Simulation summary

| compound | symmetry | system | method | remark | result | expt. |
|---|---|---|---|---|---|---|
| HfAl₂F₈ | C2/m, No. 12 | on the lattice of HfGa2F8 | HSE | doubtful | conduction-band effective mass 2.62 m₀ | - |
| BaSrCa₂P₂O | I4mm, No. 107 | - | GGA-PBEsol | - | enthalpy of formation -1.73 eV/atom | - |
| Pb₅Sn₂Te₇ | Immm, No. 71 | - | SOGGA | doubtful | conduction-band effective mass 0.12 m₀ | - |
| Ti₃ReSe₈ | P3̄m1, No. 164 | - | BEEF-vdW | - | average DOS within approximately ±0.4 eV of the Fermi level 0.545 states/eV per atom; spin polarization around the Fermi energy 19.26 %; maximum spin magnetic moment on a single atom 0.689 μ_B | - |
| Hg₂Ge₂Sb₃P | C2, No. 5 | - | r²SCAN | - | enthalpy of formation 0.07 eV/atom | - |
| PtAg | Pm3̄m, No. 221 | - | vdW-DF2 | - | volume per atom 18.6 Å^3/atom | - |
| Ga₂Si₂O₇ | C2/m, No. 12 | -1.2% uniaxial strain along [001] | r²SCAN | - | conduction-band effective mass 0.40 m₀ | - |
| Ti₃Co₄Pt | R3̄m, No. 166 | - | HSE | - | volume per atom 12.5 Å^3/atom | - |
| C₁₀H₈Br₂Fe | P2₁, No. 4 | at 3 GPa | r2SCAN+D3(BJ) | without LO-TO splitting | ω_max(Γ) 3281 1/cm | C10H8Br2Fe (P21) at ambient pressure: highest zone-centre phonon 3110 cm⁻¹ (powder, 295 K, FTIR in KBr pellet) |
| CaYCo₂Si | Imm2, No. 44 | - | r²SCAN | - | bulk modulus K 80 GPa | - |
| Mg₄Ti₄FeRu₃Ni₄ | P4̄3m, No. 215 | - | rev-vdW-DF2 | doubtful: it includes the strain energy of another functional's geometry | enthalpy of formation -0.30 eV/atom | - |
| AuZnI₃ | C2/m, No. 12 | on the lattice of InZnI3 | HSEsol | doubtful: a control may not isolate what it is meant to, or may not be quite as described | calculated Eg^dir 3.282 eV; median optical transition energy 6.999 eV | - |
| GaBPAs | Pmm2, No. 25 | - | TASK | - | calculated Eg^dir 0.926 eV | - |
| A15 W | - | - | vdW-DF2 | - | volume per atom 17.3 Å^3/atom | volume 16.42 Å³/atom (diffraction) |
| Mo4CoNi3Si4 | Pm | on the lattice of Ti4CoNi3Si4 | optB88-vdW | - | calculated energy band gap 0.00 eV | - |
| RbLiIrCl₆ | P312, No. 149 | - | r²SCAN | - | unit cell dimension a 6.311 Å; c-axis length 7.387 Å; crystal density 3.241 g cm⁻³; average nearest-neighbor distance 2.459 Å | - |
| YbH₄As₂ | I4₁/amd, No. 141 | - | MS0 | doubtful: it includes the strain energy of another functional's geometry | enthalpy of formation -0.28 eV/atom | - |
| SrZrSb₂ | R3̄m, No. 166 | - | MVS | - | average DOS within approximately ±0.2 eV of the Fermi level 0.152 states/eV per atom; avg. Fermi velocity vF 5.330 10⁵ m/s | - |
| TaMoN | P4/nmm, No. 129 | at 6 GPa | PBEsol+DMFT | - | largest long-lived d-shell local moment in the paramagnetic state 0.091 μ_B; largest instantaneous d-shell magnetic moment 1.706 μ_B; m*/m_band 1.051 | - |
| NaH | Fm-3m | - | GGA-PBEsol | - | volume per atom 13.8 Å^3/atom | volume 14.53 Å³/atom (diffraction) |
| Ni₂AuBi | F4̄3m, No. 216 | - | MACE-MPA-0 (machine-learned potential) | - | single-crystal elastic constant C11 95.27 GPa; single-crystal elastic constant C12 115.1 GPa; single-crystal elastic constant C44 -5.68 GPa | - |
| Ti₅Ru₆ | Immm, No. 71 | -2% biaxial strain in the (100) plane | GGA-PBEsol | - | average DOS within approximately ±0.4 eV of the Fermi level 0.692 states/eV per atom; ΔE vs. the undeformed cell 13.37 meV atom⁻¹; ⟨σ∥⟩ (tension positive) -7.092 GPa | - |
| C₅H₄N₂O₂ | P2₁/m, No. 11 | - | HSE06+D3(BJ) | - | calculated Eg^dir 4.364 eV | - |
| V₅Ru₄Ir | P4/mmm, No. 123 | - | PET-OMat-S (machine-learned potential) | - | bulk modulus K 234 GPa | - |